We ran DFT-PBEsol on SrFeOsO6 (space group P312) (remark: doubtful) and found that its formation energy per atom is -1.67 eV per atom. When BiGaSb2S6 (space group R3m) is calculated with DFT (LDA), the volume is 21.8 Å³/atom. We ran DFT-PBEsol on K2ZnO2 (space group Ibam) and found that its formation energy per atom is -1.35 eV per atom. We ran DFT-PBEsol on YNi3Cu2 (space group P6/mmm) and found that its density of electronic states g(E) within roughly 0.2 eV on either side of the Fermi level is 0.685 states/eV per atom. When ordered Hg0.75Zn0.25S0.75Se0.25 (space group Pm) is calculated with DFT-HSE06, the volume is 25.1 Å³/atom. We ran DFT-r2SCAN on Hf4AgCu (space group P4/mmm) and found that its mass per unit volume is 12.57 g/cm^3, its average nearest-neighbor distance ⟨d_NN⟩ is 2.918 Å, its unit cell dimension a is 3.181 Å, its lattice constant c is 11.56 Å and its mean distance d_avg of the 12 nearest atoms from the Ag site is 3.061 Å. When Hf2PdSi2 (space group Immm) is calculated with optB88-vdW, the density of electronic states g(E) within roughly 0.4 eV on either side of the Fermi level is 0.552 states/eV per atom. We ran DFT (LDA) on Hf3SnO8 (space group P-43m) and found that its theoretical band gap is 3.94 eV. When ordered Cd0.2Hg0.8Se (space group I-4) is calculated with B1WC, the theoretical band gap is 0.37 eV. When Sr2PdLiN (space group P4/mmm) is calculated with DFT-HSE06, the formation energy per atom is -0.50 eV per atom. We ran PET-MAD-S 1.6 (machine-learned potential) on Ag4Cu3AuSb4 (space group I-42m) and found that its maximum zone-centre phonon frequency ω_max of the modelled cell is 176.0 cm⁻¹ and its formation energy referenced to the P4/nmm phases of AgCuSb and AgAuSb is 9.367 meV atom⁻¹. When yttrium pentaphosphide (space group P21/m) ([010] axis strained uniaxially by -1.6%) is calculated with r2SCAN+D3(BJ)-ATM, the volume is 20.0 Å³/atom. Measurements on unstrained CdO (Fm-3m) find a volume of 12.94 Å³/atom (diffraction). When CdO (space group R3m) (-1% uniaxial strain along [0001]) is calculated with DFT-HSE06, the volume is 16.3 Å³/atom. When Na2AlI3 (space group Immm) is calculated with TASK (remark: doubtful), the m_e* is 0.30 mₑ. When Nb2CrMn (space group Fm-3m) is calculated with vdW-DF-C09, the volume is 14.2 Å³/atom. When alpha-Zn2V2O7 (space group C2/c) (+2.25% shear strain between [010] and [100]) is calculated with HISS, the theoretical direct band gap is 4.793 eV. We ran DFT-r2SCAN on TeSeO4 (space group C2221) (remark: doubtful: the cell and its end members may not have kept one structure) and found that its formation energy referenced to the P41212 phases of TeO2 and SeO2 is 15.45 meV atom⁻¹. We ran vdW-DF3-opt1 on tantalum tetrafluoride (space group I4/mmm) (under biaxial strain of -3% in the (001) plane) and found that its theoretical band gap is 0.00 eV. We ran DFT-PBEsol on Li3NbS3Te (space group R3m) (under biaxial strain of -2% in the (0001) plane) and found that its energy relative to the unstrained structure is 1.102 meV atom⁻¹ and its ⟨σ_∥⟩ (tension positive) is -0.309 GPa. When CsScS2 (space group R-3m) is calculated with RPA@r2SCAN, the formation energy per atom is -2.06 eV per atom. We ran PET-OMat-S (machine-learned potential) on AlB2PAs2 (space group Imm2) (remark: without LO-TO splitting) and found that its highest optical phonon frequency at Γ is 692 cm⁻¹. We ran HISS on ScPbIO6 (space group P312) and found that its elastic stiffness constant C13 is 57.43 GPa, its elastic stiffness constant C33 is 106.3 GPa, its elastic stiffness constant C44 is 37.63 GPa, its Hill-averaged Poisson ratio is 0.320, its longitudinal sound speed in the polycrystalline material is 5.059 km/s and its transverse wave speed c_T in a polycrystalline solid is 2.602 km/s. We ran MS2 on LiYPtSn (space group F-43m) and found that its m_h* (harmonic average over directions) is 0.256 mₑ. When GaB2P2Sb (space group P3m1) is calculated with RPA@r2SCAN, the formation energy per atom is -0.06 eV per atom.